Benchmark for SmC3O6H3 (R3m)

Lattice constant c. Calculations give 4.009 Å with DFT (PBEsol). Measurements give 4.006 Å (293 K, diffraction).

Volume. Calculations give 9.74 Å³/atom with r2SCAN+rVV10 and 9.85 Å³/atom with r2SCAN meta-GGA. Measurements give 9.81 Å³/atom (293 K, diffraction).

Lattice constant a. Calculations give 10.53 Å with DFT (PBEsol). In the lab it is 10.503 Å (293 K, diffraction).